Calculated properties

- CsCuNiSe2 (No. 119): GGA-PBE volume 24.3 Å^3/atom
- Si: the Si(001) surface with 4 Cl and 2 Si added, structure 276022: r²SCAN total energy change from the initial state -0.73 eV
- RaSeS (P4/mmm), (113) surface: r2SCAN+rVV10 surface formation energy 0.41 J m-2
- Ca(OH)2 (P-3m1): r2SCAN+rVV10 hole self-trapping energy 0.82 eV, ε_STH − ε_VBM 2.45 eV
- PrPaO4 (P4/mmm), ion: Cu, by: interstitial, directions: 1: r2SCAN (on a learned potential's structures, which DFT didn't relax again where its forces were small, with any size correction from that potential's own relaxations) Cu interstitial migration energy Em 2.08 eV
- BeF6Ni (No. 2): r2SCAN+rVV10 density 3.64 g/cm3, cohesive energy 4.07 eV per atom
- 10^17.25 cm⁻³ In-doped silicon grown at a temperature of 1200 °C: our DFT code (r2SCAN) log10 hole carrier concentration (cm-3) 17.11
- Cu3KS2 (No. 12): r²SCAN density 4.58 g/cm3, energy relative to competing phases 23 meV atom⁻¹, cohesive energy 3.65 eV per atom [experimental value: density 4.46 g/cm³ (CsAg3S2 type, X-ray density, X-ray diffraction)]
- Mg2PtAg (Fm-3m), (110) surface: RPBE (remark: relaxed again to a volume 12% larger than its try's) H adsorption energy (RPBE) -0.23 eV, CO adsorption energy (RPBE) -0.88 eV, relative adsorption energy Ead(H) − Ead(CO) at the RPBE level 0.65 eV
- Cl|Si3|H at +2% strain with 20×10¹² electrons per cm²: VASP (PBE, rigid bands) electric-field-induced change in Eg 23 meV
- CaCu3Si3Y2 (No. 187): r²SCAN density 4.75 g/cm3, cohesive energy 4.65 eV per atom, N(EF) 0.296 per eV per atom
- simulated In2AsP: HSE with spin-orbit coupling, exact exchange interpolated by composition lower of the Γ–X and Γ–L valley separations 0.982 eV
- BCuPbS3 (No. 198): r2SCAN+rVV10 density 4.78 g/cm3, energy relative to competing phases 128 meV atom⁻¹, cohesive energy 4.18 eV per atom
- potassium tetrasilicate (K2Si4O9) (No. 147): HSE calculated Eg 6.39 eV
- BO3Tl (No. 167): r2SCAN with spin-orbit coupling VBM spin splitting (r2SCAN) 0.000 meV, αR (VBM, r2SCAN) 0.00 eV Å, conduction-band-edge spin splitting calculated with r²SCAN 0.000 meV, Rashba coupling strength αR at the bottom of the conduction band in r2SCAN 0.00 eV Å, valley splitting at the valence band maximum (r2SCAN) 0.000 meV
- N4Sc2TiZr (No. 139): r²SCAN net magnetic moment μ 0.00 μ_B/atom
- praseodymium oxytelluride (Pr2O2Te) (No. 139), Ca_Pr center: r2SCAN, against HSE06's band edges (remark: 4f levels left out) donor ionization energy 2.41 eV
- dibarium silicide (Ba2Si) (No. 62), (100) slab: GGA-PBE surface formation energy 0.47 J m-2
- P-doped Ti Σ7(21-30) GB: our DFT code (PBE) specific grain-boundary energy 0.175 J m-2, energy of segregation -1.03 eV per solute, E_seg of the least bound solute -1.03 eV, excess volume per GB area ΔV/A 0.367 Å
- AgBa2Ge (No. 59): GGA-PBE formation energy from the elements -0.40 eV per atom
- ⅔ CN + ⅓ As on the C face of 3C-SiC(111) at −1% strain: VASP (PBE) (remark: counted from the hydrogen-terminated face) surface stress increment -6.73 N/m
- CrB-type vanadium monoboride (010) surface: GGA-PBE electron work function 3.82 eV
- cesium hexafluorogermanate (Cs2GeF6) (No. 225): HSE calculated smallest direct band-gap energy Eg,dir 8.74 eV
- HgP2Ra2 (No. 72): HSE calculated Eg 1.29 eV
- AgTi2TaS6 (P3m1): r2SCAN+rVV10 density 5.04 g/cm3, energy relative to competing phases 22 meV atom⁻¹, cohesive energy 5.24 eV per atom, N(EF) 0.30 per eV per atom
- CuI (Fm-3m): r2SCAN+D4 volume 22.9 Å^3/atom [experimental value: CuI (F-43m): volume 29.08 Å³/atom (diffraction)]
- rock-salt terbium monotelluride: r²SCAN volume 29.3 Å^3/atom [experimental value: volume 28.40 Å³/atom (diffraction)]
- CN|Ge4|Br at −0.5% strain with 20×10¹² electrons per cm²: r²SCAN electric-field-induced change in Eg -79 meV
- H2N–Si–O–Si(O)(O)–CCH dimers at +1% strain: VASP (PBE, initial state) O(1s) core-electron binding energy shift -0.32 eV, Si 2p chemical shift for the right-hand atom 1.65 eV
- BaRuGe (P4/nmm): GGA-PBE volume 28.0 Å^3/atom
- HfIrSi (101) surface (No. 62): r²SCAN surface formation energy 2.35 J m-2
- CsPt (P63/mmc), (20-21) surface: GGA-PBE surface formation energy 0.33 J m-2